Calculated properties

MgH4ZnO4 (P2/m), under biaxial strain of +2.4% in the (100) plane, other dimensions fixed
functional: HSE06@PBE
calculated lowest direct band-gap energy E_dir: 4.963 eV

PbNbBa2O6 (P4/mmm)
functional: LAK
remark: doubtful: it includes the strain energy of another functional's geometry
E_f: -2.57 eV atom⁻¹

ordered Mg0.75Zn0.25O (Cmmm)
functional: PBEsol
static relative permittivity: 12.7

Ti2ThO6 (C2/c), -0.5% uniaxial deformation along [010]
functional: r2SCAN
longest center-to-vertex distance in the Ti coordination polyhedron: 2.024 Å
mean lateral strain ε_lat: 0.175 %

PtRu2Pd3Si3 (Amm2)
functional: PBEsol
longest center-to-vertex distance in the Pt coordination polyhedron: 2.932 Å

ZnGeP2 (Pna21)
functional: PBE
calculated density: 4.034 g/cc
mean nearest-neighbour (NN) spacing: 2.358 Å
unit-cell parameter a: 6.666 Å
b: 7.755 Å
cell length c: 6.369 Å
P-site bond length averaged over the 4 nearest neighbours: 2.374 Å
lab value: ZnGeP2 (chalcopyrite, I-42d): density = 4.17 g/cm³

ordered Ga0.2Sc0.8N (I4/m)
functional: PBEsol
calculated density: 4.887 g/cc
mean nearest-neighbour (NN) spacing: 2.201 Å
unit-cell parameter a: 6.992 Å
cell length c: 4.442 Å
Ga-site bond length averaged over the 6 nearest neighbours: 2.209 Å

ordered Si0.5Sn0.5 (Cm)
functional: PBEsol
average volume per atom: 26.8 Å3/atom

ordered Cd0.5Zn0.5O (R3m)
functional: PBE
E_f: -1.17 eV atom⁻¹

AuAg2In (P3m1), +1.2% biaxial strain in the (11-20) plane
functional: PET-OMat-S (machine-learned potential)
strain-induced change in total energy: 0.850 meV atom⁻¹
avg. in-plane stress (+ = tension): 0.645 GPa

WSeO6 (P4cc)
functional: PET-OMAD-S (machine-learned potential)
average volume per atom: 12.6 Å3/atom

ScYO3 (P2/m)
functional: PBEsol
E_f: -3.76 eV atom⁻¹

ordered Mg0.875Zn0.125O (P2/m)
functional: PBE
calculated lowest direct band-gap energy E_dir: 3.614 eV

In2ScGaO6 (R3), -0.8% uniaxial strain along [11-20]
functional: optB88-vdW
calculated bandgap: 2.21 eV

2H delafossite AlCuO2
functional: LDA
stiffness matrix element C33: 635.2 GPa
stiffness matrix element C44: 40.44 GPa
isotropic Poisson ratio (VRH): 0.306
polycrystalline longitudinal sound velocity: 7.713 km s⁻¹
speed of sound (shear waves, polycrystal): 4.078 km s⁻¹
Debye temperature from elastic wave velocities: 637.4 K

Ga2InScO6 (R3), -1.5% equibiaxial strain in (0001)
functional: MACE-MPA-0 (machine-learned potential)
strain-induced change in total energy: 5.714 meV atom⁻¹
avg. in-plane stress (+ = tension): -5.501 GPa

ordered Sn0.5Si0.5O2 (Cmmm), under biaxial strain of +1% in the (001) plane, other dimensions fixed
functional: PBEsol
remark: without LO-TO splitting
ω_max(Γ): 799 1/cm

AlGa5In2N8 (P3m1), +1.6% equibiaxial strain in (0001)
functional: PBE+D3(BJ)
calculated lowest direct band-gap energy E_dir: 0.591 eV

InAu2 (I4/mmm)
functional: MACE-MPA-0 (machine-learned potential)
lowest optical-branch frequency at the BZ center (negative for an imaginary mode): 67.99 1/cm

Ga3InSe2S2 (P3m1), +1% uniaxial deformation along [11-20]
functional: PBE+D3(BJ)
calculated lowest direct band-gap energy E_dir: 0.768 eV

ordered In0.25Al0.75As (Pm), using the GaAl3As4 cell parameters
functional: B3LYP
calculated bandgap: 2.50 eV

Sc2AlGaN4 (P3m1), -3.6% uniaxial strain along [1-100]
functional: PET-OMat-S (machine-learned potential)
average volume per atom: 12.7 Å3/atom

Pb2SSe (P2/m), -1% biaxial strain in the (010) plane
functional: PET-MAD-S 1.6 (machine-learned potential)
strain-induced change in total energy: 1.530 meV atom⁻¹
avg. in-plane stress (+ = tension): -0.898 GPa

Cd4SSe2Te (P3m1), P3m1 ordering, 10% unlike pairs
functional: Stillinger-Weber (force field)
relative energy vs. the P3m1 ordering with 40% heteroatomic pairs: -0.035 meV atom⁻¹

Sc2YLaO6 (R32)
functional: PBEsol
calculated lowest direct band-gap energy E_dir: 3.866 eV

SnHfS2Se2 (P3m1), under uniaxial strain of -2.25% in the [11-20] direction, other dimensions fixed
functional: r2SCAN+D3(BJ)
lowest optical-branch frequency at the BZ center (negative for an imaginary mode): 19.52 1/cm

GeSn2 (P-3m1)
functional: PBE
average volume per atom: 32.3 Å3/atom

SnIn2CuO6 (P-6m2), +0.5% equibiaxial strain in (0001)
functional: r2SCAN
average volume per atom: 12.6 Å3/atom

delafossite InCuO2
functional: PBE
average volume per atom: 14.3 Å3/atom
lab value: volume = 13.60 Å³/atom (diffraction)

Sn2InAu (P-3m1)
functional: PBE
N(E) within ~0.2 eV of E_F: 0.375 states/eV per atom
⟨v_F⟩: 9.054 10⁵ m/s
polycrystalline shear modulus in the Voigt-Reuss-Hill approximation: 11.47 GPa
polycrystalline Young's modulus (Hill): 31.36 GPa
stiffness matrix element C11: 63.95 GPa
stiffness matrix element C12: 36.90 GPa

CrLi2O4 (Cmcm)
functional: PBE+U
remark: doubtful
m_e*: 2.28 mₑ

RuBr3 (P63/mcm), -1.2% equibiaxial strain in (0001)
functional: LDA
average volume per atom: 22.7 Å3/atom
lab value: unstrained RuBr3 (P63/mcm): volume = 26.69 Å³/atom (293 K, diffraction)